Computed values

tantalum disulfide (TaS₂) [R-3m, #166], strained +4.5% in shear between [11-20] and [1-100] by rVV10 → lowest optical phonon frequency at Γ (imaginary shown as negative) 201.9 cm⁻¹
Cd3Hg2S4Te [R3m] by PET-MAD-S 1.6 (machine-learned potential) → heat of formation -0.54 eV per atom
MnCd3Se4 [P-42m] by N12 → maximum site-projected spin moment 4.157 μB
scheelite-type lutetium orthovanadate [I4₁/a, #88], (110)-plane biaxial strain: -1.2% by TPSSh → calculated energy band gap 3.50 eV; vs lab value: unstrained LuVO4 (I41/amd): band gap = 3.8 eV (single crystal)
Ti2Sn [P63/mmc], +1.5% biaxial strain in the (0001) plane by PET-OMat-S (machine-learned potential) → elastic strain energy 7.155 meV per atom, mean biaxial stress (tension positive) 3.977 GPa
Hg4S2SeTe [Cm] by r2SCAN → VRH shear modulus G 12.09 GPa, E_Hill 33.33 GPa, Poisson's ratio (Voigt–Reuss–Hill average) 0.379, longitudinal sound speed in the polycrystalline material 2.841 km s⁻¹, transverse acoustic velocity v_T in polycrystalline form 1.256 km s⁻¹, Debye characteristic temperature from elastic data 137.3 K
Ca2 N4 Se1 Sr6 [R3m, #160], (0001)-plane biaxial strain: +0.8% by r2SCAN+D4 → V/N 26.8 Å3/atom
alpha-titanium [P6₃/mmc, #194], (10-10)-plane biaxial strain: +1.2% by r2SCAN (remark: without LO-TO splitting) → highest optical phonon frequency at Γ 154 cm⁻¹
Cr4 Zn1 [I4/m, #87] by r2SCAN → density 7.729 g cm⁻³, nearest-neighbor distance averaged over all atoms 2.430 angstrom, unit cell dimension a 6.401 angstrom, unit-cell parameter c 2.867 angstrom, mean bond length between the Zn site and its 14 nearest neighbours 2.664 angstrom
A15 trivanadium silicide, uniaxial ε_[111] = +1.6%, ε_⊥ = 0 by HSE06 → calculated energy band gap 0.00 eV; vs lab value: unstrained V3Si (Pm-3n): band gap = 0 eV (a metal, no gap)
Ba1 Ca1 Li2 P2 [P-3m1, #164] by r2SCAN+SOC → average electron effective mass 0.49 m0
Al6 Sc1 Y1 [P-6m2, #187] by PBEsol → heat of formation -0.42 eV per atom
NbBrCl [P3m1] by rVV10 (remark: doubtful: the cells may be in different spin or electronic states, so their differences needn't come from the stated change; without LO-TO splitting) → highest optical phonon frequency at Γ 286 cm⁻¹
SnSc4Se7 [P-3m1] by LDA (remark: without LO-TO splitting) → highest optical phonon frequency at Γ 291 cm⁻¹
Mg4 O3 S5 [R3, #146] by MACE-MPA-0+D3(BJ) (machine-learned potential) → heat of formation -1.42 eV per atom
In [Cmcm] by PBEsol (remark: doubtful) → average electron speed at the Fermi level 13.55 10⁵ m/s
RuRh2Pt [P4/mmm] by MACE-MPA-0 (machine-learned potential) → single-crystal elastic constant C44 165.5 GPa, Poisson's ratio (Voigt–Reuss–Hill average) 0.291, longitudinal sound speed in the polycrystalline material 5.761 km s⁻¹, transverse acoustic velocity v_T in polycrystalline form 3.127 km s⁻¹, Debye characteristic temperature from elastic data 426.9 K
Ba1 Ni4 O8 [R-3m, #166] by r2SCAN → unit cell dimension a 5.669 angstrom, unit-cell parameter c 19.03 angstrom, density 4.704 g cm⁻³, nearest-neighbor distance averaged over all atoms 1.946 angstrom
rhombohedral bismuth [R-3m, #166], +3% axial strain in the [1-100] direction by BEEF-vdW (remark: without LO-TO splitting) → highest optical phonon frequency at Γ 104 cm⁻¹; vs lab value: unstrained Bi (A7, R-3m): highest zone-centre phonon = 2.9 THz (A1g mode, pump-probe coherent phonon)
Cu1 Fe2 Pt1 [P4/mmm, #123] by PBEsol+SOC → net magnetic moment μ 1.52 Bohr magnetons per atom
cobalt monosilicide (CoSi) [Pnma, #62], uniaxial ε_[010] = +1%, ε_⊥ = 0 by HSE06 → lowest optical phonon frequency at Γ (imaginary shown as negative) -164.5 cm⁻¹
Mo4B2SnGe [P-6m2] by PBEsol+DMFT → largest lasting magnetic moment of any d shell in the paramagnetic regime 0.084 μB, highest instantaneous on-site magnetic moment of the d electrons 1.744 μB, quasiparticle mass renormalisation 1.097
Ga1 In3 S2 Se4 [Cm, #8] by PBEsol → V/N 31.6 Å3/atom
VRhZn [P4/nmm], -2% biaxial strain in the (001) plane by r2SCAN (remark: without LO-TO splitting) → highest optical phonon frequency at Γ 352 cm⁻¹